DFT results

When tetragonal ordered W0.5Mo0.5O3 (P4mm) is calculated with PBE (remark: doubtful: it includes the strain energy of another functional's geometry), the E_f is -2.03 eV atom⁻¹.

When tetragonal ordered Zr0.25Ti0.75N (P4/mmm) is calculated with PBEsol, the average volume per atom is 10.0 A^3/atom.

We ran PBEsol on Li2H2OS (Pm) and found that its theoretical energy gap is 3.40 eV.

We ran PBEsol on orthorhombic KScSn2O6 (Amm2) (cell parameters taken from KScTi2O6) and found that its hole effective mass mh* harmonically averaged over directions is 1.537 m0.

When hexagonal ordered Na0.5Li0.5S (P63/mmc) is calculated with HSE06, the theoretical direct gap Eg,dir is 2.021 eV.

When tetragonal Hf2Zn (I4/mmm) is calculated with PBEsol, the density ρ is 12.30 g/cm^3, the mean nearest-neighbour distance is 2.872 angstrom, the lattice parameter a is 3.191 angstrom and the average Zn-site bond length (12 nearest neighbors) is 2.978 angstrom. When it is measured, a = 3.25, c = 11.21 Å (MoSi2 type).

When cubic TiW (Pm-3m) (+1% biaxial strain parallel to (001)) is calculated with PBEsol (remark: without LO-TO splitting), the highest Γ-point phonon frequency is 247 cm⁻¹.

We ran PBEsol on orthorhombic ordered PbS0.5Se0.25Te0.25 (Cmmm) (ε_[010] = +1%, uniaxial) and found that its lattice parameter a is 8.627 angstrom, its lattice parameter b is 12.33 angstrom, its lattice constant c is 4.306 angstrom, its density ρ is 7.971 g/cm^3, its mean nearest-neighbour distance is 3.025 angstrom and its d_min(Se–first shell) is 2.980 angstrom.

We ran GLLB-SC on trigonal Cd3Be3S5Se (P3m1) (ε_[0001] = +2%, uniaxial) and found that its conduction-band effective mass is 0.28 m0.

When Zn3InGaO6 (R3m) (-1.5% uniaxial strain along [0001]) is calculated with PBE, the lattice parameter a is 3.355 angstrom, the lattice constant c is 41.42 angstrom, the density ρ is 5.881 g/cm^3, the mean nearest-neighbour distance is 1.993 angstrom, the d_min(O–first shell) is 1.937 angstrom and the first-shell O bond distance (max.) is 2.218 angstrom.

We ran rigid-ion Morse (force field) on cubic SrTiO3 (Pm-3m) (+0.75% shear strain between [110] and [001]) and found that its lowest optical-branch frequency at the BZ center (negative for an imaginary mode) is 166.6 cm⁻¹.

When a sheet of MoTe2 (+3.6% biaxial strain in its plane) is calculated with PBEsol, the electron affinity is 4.18 eV.

When cubic chromium ditelluride (CrTe2) (Pa-3) (spins antiparallel between neighbouring (111) planes) is calculated with PBEsol, the average volume per atom is 22.9 A^3/atom.

When rhombohedral AuInSTe (R3m) is calculated with PBE, the average volume per atom is 29.6 A^3/atom.

When A-type yttrium sesquioxide is calculated with PET-OMat-S (machine-learned potential), the average volume per atom is 13.7 A^3/atom. As measured, Y2O3 (Ia-3) has a volume of 14.91 Å³/atom (diffraction).

We ran PBE on Ba3Fe3In2 (P63/mmc) and found that its average volume per atom is 29.0 A^3/atom.